Computed values

V3Zn6Al2Ga (C2/m), 6 GPa / DFT (PBEsol) / calculated band gap: 0.00 eV
Cs2TlInBr4 (P2/m) / HSE06 hybrid DFT / calculated band gap: 3.42 eV
HfTi4Mn (C2/m) / DFT-LDA / calculated band gap: 0.00 eV
Ti2MoRu (P4/mmm) / WC / calculated band gap: 0.00 eV
TaVWRu (P4mm), -1.5% [110] uniaxial strain / HSE06 hybrid DFT / calculated band gap: 0.00 eV
Ba2Ga3Si (P6/mmm), (11-20) in-plane biaxial strain of -2% / DFT-LDA / calculated band gap: 0.00 eV
SiBr4 (I-42m), 2 GPa / vdW-DF2 / calculated band gap: 3.26 eV
Ta2WRh (Fm-3m) / DFT-LDA / calculated band gap: 0.00 eV
Nb2V3Al (R-3m), +2.4% biaxial (11-20) strain at constant perpendicular cell length / DFT (PBEsol) / calculated band gap: 0.00 eV
cubic diamond (C) / MS0 / calculated band gap: 5.07 eV [lab value: band gap = 5.4 eV (diamond, 300 K)]
La2NiIr (Cm) / HSE12 / calculated band gap: 0.00 eV
ZrTiC (C2/m) / DFT (PBEsol) / calculated band gap: 0.00 eV
CaVZnF6 (P312), +1.2% biaxial strain in the (0001) plane / CAM-B3LYP / calculated band gap: 6.22 eV
ordered W0.5Mo0.5Ge2 (C2/m) / LDA (VWN) / calculated band gap: 0.00 eV
ZrTi2AgN (P4/mmm), -1% uniaxial strain along [110] / r2SCAN meta-GGA / calculated band gap: 0.00 eV
Sn2Zn3SSe4 (R3m) / DFT (PBEsol) / calculated band gap: 0.00 eV
LaZnHfAs3 (P21/m) / HSE03 / calculated band gap: 0.00 eV
PtAg (R-3m), at the lattice parameters of PtPd / HISS / calculated band gap: 0.00 eV
ordered Mg0.25Cd0.75O (P-43m), -0.75% [110] uniaxial strain / HSE12 / calculated band gap: 2.26 eV
Cs3SbF6 (R3) / MGGAC / calculated band gap: 5.27 eV
Nb3Mo5 (Fmmm) / HSEsol / calculated band gap: 0.00 eV
ordered In0.5Ga0.5S (R3m) / HSE06+D3(BJ) / calculated band gap: 1.98 eV
NaCuC2 (P4/mmm), +2% biaxial (110) strain at constant perpendicular cell length / HSE06 hybrid DFT / calculated band gap: 2.15 eV
Ba2V2O7 (C2/m) / PBEsol0 / calculated band gap: 5.61 eV [lab value: Ba2V2O7 (P-1): band gap = 3.09 eV (powder, UV-visible absorption edge)]
CdZnI3Br (P1) / rev-vdW-DF2 / calculated band gap: 2.37 eV
HfZr2C2 (C2/m) / optB88-vdW / calculated band gap: 0.00 eV
NiAs-type MgTe (P63/mmc), [1-100]–[11-20] shear strain: +4.5% / HSE06 hybrid DFT / calculated band gap: 1.48 eV [lab value: unstrained MgTe (F-43m): band gap = 3.6 eV]
Cu2GaBS4 (I-4) / mTASK / calculated band gap: 2.64 eV
LaVO4 (P2/c), at the lattice parameters of LaTaO4 / DD-r2SCANH / calculated band gap: 4.01 eV [lab value: unstrained LaVO4 (monoclinic monazite, P21/c): band gap = 3.4 eV (powder, 300 K, diffuse reflectance)]
rhombohedral Bi2Te3 (R-3m), -3% [11-20] uniaxial strain / RS-DDH / calculated band gap: 0.68 eV [lab value: unstrained Bi2Te3 (rhombohedral tetradymite, R-3m): band gap = 0.13 eV (earlier experiments)]
B2 LiPd, (111) in-plane biaxial strain of +2% / TPSS / calculated band gap: 0.00 eV
Sr2Ca (R-3m) / HISS / calculated band gap: 0.00 eV